DFT results

When the (110) surface plane of tetragonal LuNbO4 (lutetium niobate) (#141) (5.0 Å thick film) is calculated with HSE06@PBE, the calculated band gap is 5.5 eV. When an ultrathin sheet of monoclinic MoSSe (#8) (2-layer) is calculated with PBE+D3(BJ), the calculated smallest direct gap is 1.495 eV. In the lab, Ca2N (R-3m) shows a volume of 24.02 Å³/atom (298 K, diffraction). When Ca2N (R-3m) is calculated with DFT-PBEsol, the volume is 23 Å³/atom. We ran DFT-PBEsol on cubic Cs6TeSF2 (#225) (remark: doubtful: the cell and its end members may not have kept one structure) and found that its energy of mixing from Cs3TeF and Cs3SF in the Pm-3m structure is 5.579 meV/atom. In experiments on Mg0.25Zn0.75O (alloy, wurtzite, P63mc), the band gap is 3.8 eV (film, 300 K, optical absorption). When neutral Zn_Mg in cubic MgZn3O4 (#221) (32 atoms per supercell) is calculated with PBE0@PBE, the calculated widest gap near the Fermi level is 3.732 eV and the calculated gap between filled and empty levels is 3.732 eV. We ran DFT-PBEsol on the trigonal MnFe2 (10-10) surface (#164) (10.2 Å thick film) and found that its work function is 4.2 eV. When Se_I in orthorhombic KIF4 (potassium tetrafluoroiodate) (#69) (site fraction 1/4) is calculated with PBE0@PBE (remark: doubtful), the calculated widest gap near the Fermi level is 3.313 eV. When neutral V_N (site 2 of 4) in rhombohedral ScAl5N6 (#146) (24-atom supercell, referenced to the pure elements) is calculated with DFT-PBE (remark: doubtful: it includes the strain energy of another functional's geometry), the formation energy is 4.6 eV. When the hexagonal InAu2Bi (11-20) surface (#187) (4.4 Å thick film) is calculated with PET-MAD-S 1.6 (machine-learned potential), the surface energy is 0.6 J/m2. We ran WC on In2Si2O7 (C2/m) and found that its calculated band gap is 2.8 eV. When P_Se in hexagonal TaWS2Se2 (#187) (site fraction 1/8) is calculated with vdW-DF-cx (remark: doubtful: the cells may differ in a second way, such as a distortion that only some of them made, so their differences needn't come from the stated change), the density of states within about 0.4 eV of the Fermi level is 0.450 states/eV per atom. In experiments on AlAs (zincblende, F-43m), the electron affinity is 3.5 eV (298 K). When the (11-20) surface of wurtzite AlAs (P63mc) (4.0 Å film) is calculated with HSE06@PBE, the electron affinity is 3.4 eV.